First-principles data

[rev-vdW-DF2] AsB2N (space group #187): crystal density = 3.433 g/cm^3, average distance from each atom to its closest neighbor = 1.765 Å, lattice parameter along the a axis = 3.057 Å, lattice parameter c = 6.606 Å, average distance from the As site to its 3 nearest neighbors = 1.765 Å
[GGA-PBE] As7GaIn6 (space group #160), under biaxial strain of +0.5% in the (0001) plane: average volume per atom = 29.0 A^3/atom
[rev-vdW-DF2] ordered W0.5Mo0.5N (space group #156), +3.6% shear deformation between [11-20] and [1-100]: density of states N(E) averaged over approximately EF ± 0.2 eV = 0.357 states/eV per atom
[GGA-PBEsol] InAsF4 (space group Cmmm): conduction-band effective mass = 0.59 m₀
[r²SCAN] Ag3In (space group P-3m1), +2.4% biaxial strain in the (0001) plane, other dimensions held (remark: without LO-TO splitting): highest-frequency Γ mode without LO–TO splitting = 147 cm⁻¹
[GGA-PBEsol] NiAs-type nickel monoantimonide: average volume per atom = 16.8 A^3/atom [measured: volume = 17.28 Å³/atom (diffraction)]
[GGA-PBEsol] BaO2SV (space group #25), in the ferromagnetic phase: lattice parameter along the a axis = 3.724 Å, lattice parameter b = 4.488 Å, lattice parameter c = 5.070 Å, crystal density = 4.944 g/cm^3, average distance from each atom to its closest neighbor = 2.123 Å
[r²SCAN] O7PbV3 (space group #11): largest atomic spin magnetic moment = 1.160 Bohr magnetons
[optB88-vdW] BCaNSi (space group #129): formation energy = -0.80 eV atom⁻¹
[r²SCAN] ordered Mg0.5Zn0.5Se (space group #8), under biaxial strain of +1.6% in the (100) plane: conduction-band effective mass = 0.17 m₀
[PET-OMAD-S+D3(BJ) (machine-learned potential)] delafossite CuO2Y (space group #166): average volume per atom = 14.7 A^3/atom
[MACE-MPA-0+D3(BJ) (machine-learned potential)] Ga8Te2Se3S3 (space group P3m1): lowest optical phonon frequency at Γ (imaginary shown as negative) = 14.62 cm⁻¹
[GLLB-SC] ordered Cd0.25Hg0.25Zn0.5S (space group #156), under biaxial strain of +1% in the (0001) plane: theoretical band gap Eg = 1.64 eV
[GGA-PBE] MoSe2 (molybdenum(IV) selenide), two-dimensional structure: average distance from each atom to its closest neighbor = 2.541 Å, vertical height h between the lowest and highest atoms = 3.339 Å, lattice parameter along the a axis = 3.318 Å, average distance from the Se site to its 3 nearest neighbors = 2.541 Å
[GGA-PBEsol] GeSe, sheet: electron affinity = 3.44 eV
[GGA-PBEsol] Cd2S2SeZn (space group #44), under uniaxial strain of +2% in the [100] direction: average volume per atom = 24.0 A^3/atom
[MACE-MPA-0 (machine-learned potential)] GeO4SnZn (space group #51): G_Hill = 44.08 GPa, Hill Young's modulus EH = 119.0 GPa, ν (Hill average) = 0.349, vL (polycrystal) = 5.810 km s⁻¹, aggregate shear-wave velocity VS = 2.796 km s⁻¹, ΘD (elastic) = 393.1 K
[GGA-PBEsol] NiAs-type vanadium monophosphide: average volume per atom = 12.9 A^3/atom [measured: volume = 13.62 Å³/atom (diffraction)]
[GGA-PBEsol] InLiO (space group P4/mmm), -2.25% biaxial strain in the (001) plane: lattice parameter along the a axis = 2.916 Å, lattice parameter c = 4.481 Å, crystal density = 6.005 g/cm^3, average distance from each atom to its closest neighbor = 2.121 Å, smallest first-neighbour distance of indium = 2.240 Å, maximum distance from In to its first-shell neighbors = 2.240 Å
[GGA-PBEsol] CuGaS2 (copper thiogallate) (space group #156), under biaxial strain of -1% in the (0001) plane: lattice parameter along the a axis = 3.713 Å, lattice parameter c = 6.206 Å, crystal density = 4.425 g/cm^3, maximum distance from S to its first-shell neighbors = 2.388 Å, strain component in the direction normal to (0001) = 0.637 % [measured: unstrained CuGaS2 (chalcopyrite, I-42d): density = 4.35 g/cm³]
[r²SCAN] AgBi2LiO6 (space group #155), in the LiAgTa2O6 lattice: theoretical band gap Eg = 0.00 eV
[DFT-LDA] Ba3F2O5Sc2 (space group #139): harmonic average of the effective mass of holes over crystal directions = 1.880 m₀
[PBEsol+D3(BJ)] fluorite-type magnesium difluoride (space group #225): theoretical smallest valence-to-conduction band gap at the same k-point = 6.971 eV [measured: MgF2 (P42/mnm): band gap = 12.2 eV]
[r2SCAN+D3(BJ)] Mg2SiO4 (space group P-3m1) (remark: without LO-TO splitting): highest-frequency Γ mode without LO–TO splitting = 992 cm⁻¹ [measured: Mg2SiO4 (Fd-3m): highest zone-centre phonon = 834 cm⁻¹ (Raman)]
[GGA-PBE] ordered Sn0.5Ge0.5N (space group #46), under biaxial strain of -3% in the (010) plane: maximum distance from N to its first-shell neighbors = 1.898 Å, strain component in the direction normal to (010) = 1.882 %
[PET-OMat-S (machine-learned potential)] O2TeW (space group #123): bulk modulus = 93 GPa
[GGA-PBEsol] Co5Ir (space group #65), -3% [100] uniaxial strain, lateral dimensions fixed (remark: doubtful): strain energy Es = 10.87 meV/atom
[GGA-PBE] C2HfSi (space group #115): lowest optical phonon frequency at Γ (imaginary shown as negative) = 220.3 cm⁻¹
[GGA-PBE] CoNiSi6Ti (space group #107) (remark: doubtful: the k-mesh, or the interpolation on it, may be too coarse): density of states N(E) averaged over approximately EF ± 0.2 eV = 0.351 states/eV per atom
[PBE+U] Ag19B6Eu5 (space group #191): lattice parameter along the a axis = 5.914 Å, lattice parameter c = 18.56 Å
[GGA-PBE] vacancy-ordered double perovskite dipotassium hexabromoplatinate: lattice parameter along the a axis = 10.57 Å, crystal density = 4.235 g/cm^3, average distance from each atom to its closest neighbor = 2.776 Å [measured: a = 10.293 Å (experimental value quoted from Wruk et al.), density = 4.57 g/cm³ (J1_1 type, X-ray density)]
[revTPSS] B2 HfRu (space group #221): theoretical band gap Eg = 0.00 eV